First-principles data

DFT-PBE predicts that Sr3Ru2O7 (space group I4/mmm) (+2% uniaxial strain along [100]) has a cell volume per atom of 13.6 Å³ per atom. When unstrained Sr3Ru2O7 (I4/mmm) is measured, the volume is 12.96 Å³/atom (diffraction).
DFT-PBEsol predicts that Cu4BiAs3S4 (space group Pm) (+1.6% biaxial strain in the (001) plane, other dimensions held) (remark: doubtful: the average over energy may be far from the value at the Fermi level itself, and can even change the other way) has a DOS within ~0.4 eV of EF of 0.131 states/eV per atom.
DFT-r2SCAN predicts that GeHfNi (space group F-43m) has a cell volume per atom of 16.4 Å³ per atom.
PET-OMat-S (machine-learned potential) predicts that AlCoNbNi (space group Pmmm) has a lowest ω_opt(Γ) (< 0 if imaginary) of -58.14 cm⁻¹.
DFT-PBEsol predicts that Co3Ni2Si10 (space group R-3m) has a cell volume per atom of 12.6 Å³ per atom.
DFT-r2SCAN predicts that 19H-CSi ((0001)-plane biaxial strain: +3%) has a cell volume per atom of 10.9 Å³ per atom. In experiments on unstrained CSi (P3m1), the volume is 10.34 Å³/atom (diffraction).
DFT-r2SCAN predicts that Ti3Mo2Cu5 (space group P3m1) has a ρ_calc of 7.662 g cm⁻³, an average nearest-neighbor distance ⟨dNN⟩ of 2.631 angstrom, a lattice constant a of 2.702 angstrom, a cell length c of 22.38 angstrom and a mean distance between the molybdenum site and the 12 closest atoms of 2.826 angstrom.
SevenNet-0 (machine-learned potential) gives Al2LuO6Sc (space group P21/c) a formation energy from the elements of -3.16 eV/atom.
DFT-PBE predicts that a sheet of GeO has an ionisation energy of 5.60 eV.
MACE-MPA-0 (machine-learned potential) gives HfN2Zr (space group P-6m2) (remark: without LO-TO splitting) a highest Γ-point phonon frequency of 605 cm⁻¹.
DFT-PBE gives MoO6W (space group P4mm) ((001)-plane biaxial strain: -0.8%) (remark: without LO-TO splitting) a highest Γ-point phonon frequency of 1010 cm⁻¹.
r2SCAN0 gives La2O6TiZn (space group R-3) a computed band gap Eg of 5.83 eV. Measurements on La2O6TiZn (P21/c) find a band gap of 3.9 eV (powder, diffuse reflectance).
PET-OMAD-S+D3(BJ) (machine-learned potential) predicts that Al4AsP3 (space group Pm) ((100)-plane biaxial strain: -1.5%) has a strain-induced change in total energy of 4.489 meV/atom and an avg. in-plane stress (+ = tension) of -2.363 GPa.
DFT-PBEsol predicts that HfN3NbZr (space group P-3m1) ((0001)-plane biaxial strain: +1.5%) has a lattice constant a of 3.215 angstrom, a cell length c of 15.25 angstrom, a ρ_calc of 9.841 g cm⁻³, an average nearest-neighbor distance ⟨dNN⟩ of 2.234 angstrom, a minimum distance from N to its nearest neighbors of 2.217 angstrom and a maximum first-shell bond length around nitrogen of 2.295 angstrom.
DFT-PBE predicts that L12 FeNi3 (space group Pm-3m) has a DOS within ~0.2 eV of EF of 0.766 states/eV per atom, a spin polarization ratio near the Fermi energy of -60.84 % and a largest on-site spin moment of 2.900 Bohr magnetons. Measurements on it find an ordered moment of 3 μB (for Fe, ordered alloy, approximate value, neutron scattering).
DFT-PBEsol gives Al2AsB6P7 (space group P3m1) a cell volume per atom of 13.5 Å³ per atom.